First-principles data

According to DFT-PBEsol, β-HGaO2 has a lowest optical phonon at the zone centre (negative if imaginary) of 151.1 cm⁻¹, a mean electronic relative permittivity of 4.021 and a long-wavelength refractive index (mean over directions) of 2.005. Experimentally, HGaO2 (Pnma) has a refractive index of 1.827 (at 589 nm).

At the DFT-PBEsol level, hexagonal YZn5 intermetallic (space group P6/mmm) shows a density of states within about 0.2 eV of the Fermi level of 0.317 states/eV per atom and a melting point of 1079 K.

At the vdW-DF level, trigonal PbGe2SnTe5 (space group P3m1) shows a density of states within about 0.2 eV of the Fermi level of 0.416 states/eV per atom.

At the DFT-PBEsol level, monoclinic TaNbMo3 intermetallic (space group Cm) (+2% uniaxial deformation along [010], cell otherwise fixed) shows a density of states within about 0.2 eV of the Fermi level of 0.551 states/eV per atom, an energy relative to the unstrained cell of 7.808 meV/atom and a uniaxial stress, positive in tension of 8.054 GPa.

According to DFT-PBE, chalcopyrite CuAlS2 (+2% uniaxial deformation along [100], cell otherwise fixed) has a mean distance to the nearest neighbour of 2.305 Å, a shortest distance from S to its first shell of neighbours of 2.292 Å and a longest distance from S to its first shell of neighbours of 2.344 Å.

At the PET-MAD-S 1.6 (machine-learned potential) level, trigonal CsRbZrF6 (cesium rubidium zirconium fluoride) (space group P3m1) (remark: without LO-TO splitting) shows a highest zone-center phonon frequency of 560 cm⁻¹.

At the PET-OMat-S (machine-learned potential) level, half-Heusler DyPtBi ((001) biaxial strain, ε_∥ = +1%, ε_⊥ = 0) shows an energy relative to the unstrained cell of 2.980 meV/atom and a mean in-plane stress, positive in tension of 1.863 GPa.

At the DFT-PBE level, PdAuAgSn (space group R-3m) shows a density of states within about 0.2 eV of the Fermi level of 0.333 states/eV per atom.

According to rev-vdW-DF2, rhombohedral GeS (space group R3m) has a volume of 20.5 Å³ per atom. Experiment gives GeS (Pnma) a volume of 20.54 Å³/atom (diffraction).

At the DFT-PBEsol level, monoclinic Co3Ni2Si10 (cobalt nickel silicide) (space group C2/m) ((001) biaxial strain, ε_∥ = -4.5%, ε_⊥ = 0) shows a density of states within about 0.4 eV of the Fermi level of 0.177 states/eV per atom, an energy relative to the unstrained cell of 79.84 meV/atom and a mean in-plane stress, positive in tension of -25.10 GPa.

According to rVV10, monoclinic InB2N3 (space group C2/m) has a formation energy of -0.37 eV per atom.

At the PET-OMAD-S (machine-learned potential) level, trigonal Ba2TiVS6 (barium titanium vanadium sulfide) (space group P-3m1) shows a formation energy of -1.59 eV per atom.

According to PBE0@PBE, monoclinic MgCdZn2Te4 (magnesium cadmium zinc telluride) (space group Cm) (under biaxial strain of +2.25% in the (001) plane) has a theoretical band gap of 2.40 eV.

At the PBE+D3(BJ) level, orthorhombic W3MoSe6Te2 (space group Pmm2) (-1% [001] uniaxial strain) (remark: doubtful: the k-points may have missed a band edge, or a crossing of bands) shows a mean electron effective mass of 0.62 electron masses.

According to PET-OMat-S (machine-learned potential), rhombohedral Pb3Ge2Te5 (space group R-3m) has a volume of 31.9 Å³ per atom.

At the DFT-PBE level, Ga2AlP2As (space group P3m1) shows an elastic constant C13 of 33.77 GPa, an elastic constant C33 of 151.2 GPa, an elastic constant C44 of 40.88 GPa, a Poisson's ratio (Hill average) of 0.239, a Vickers hardness (empirical estimate) of 6.989 GPa and a longitudinal speed of sound in a polycrystal of 5.915 km/s.